DFT results

Tl3TaSe4 [I-43m, no. 217], same cell size and shape as Tl3TaS4 by r²SCAN+rVV10 => theoretical smallest direct gap 2.091 eV
zinc blende AlP, (110) plane strained biaxially by -1.6% by WC (remark: without LO-TO splitting) => top optical phonon 449 cm-1; vs observed: unstrained AlP (zincblende, F-43m): zone-centre TO phonon = 54.5 meV
AlB2-type TiB2 [P6/mmm], at 5 GPa by PET-OMAD-S (machine-learned potential) => elastic constant C44 253.5 GPa, Poisson's ratio (Hill average) 0.127, longitudinal speed of sound in a polycrystal 11.43 km/s, transverse speed of sound in a polycrystal 7.469 km/s, elastic Debye temperature 1208 K; vs observed: TiB2 (P6/mmm) at ambient pressure: C44 = 263.2 GPa (single crystal, 300 K, rectangular parallelepiped resonance), Poisson's ratio = 0.11 (polycrystal), longitudinal speed of sound = 11.23 km/s (ceramic, hot pressed, 98.9% TiB2, 1% void fraction), transverse speed of sound = 7300 m/s (ceramic, about 1% porous, ultrasonic), Debye temperature = 807 K (calorimetric, low-temperature heat capacity)
AgScO2 [P6_3/mmc, no. 194] by PBEsol (remark: without LO-TO splitting) => top optical phonon 672 cm-1
NbPd2 [Immm, no. 71] by PBEsol => density of states within about 0.2 eV of the Fermi level 0.610 states/eV per atom, mean Fermi velocity 5.613 10⁵ m/s, shear modulus (Hill average) 88.43 GPa, Young's modulus (Hill average) 234.3 GPa, Poisson's ratio (Hill average) 0.325, longitudinal speed of sound in a polycrystal 5.538 km/s
Sn3STe2 [P-3m1, no. 164] by PBEsol (remark: without LO-TO splitting) => top optical phonon 179 cm-1
ZrHfC [R3m, no. 160] by PBEsol => density 9.541 g/cm³, mean distance to the nearest neighbour 2.260 Å, lattice constant a 3.278 Å, lattice constant c 15.81 Å, mean distance from the Hf site to its 3 nearest neighbours 2.246 Å
B1 LiF, [001] axis strained by +3%, remaining dimensions unchanged by r²SCAN => theoretical smallest direct gap 10.32 eV; vs observed: unstrained LiF (NaCl structure, Fm-3m): band gap = 13.6 eV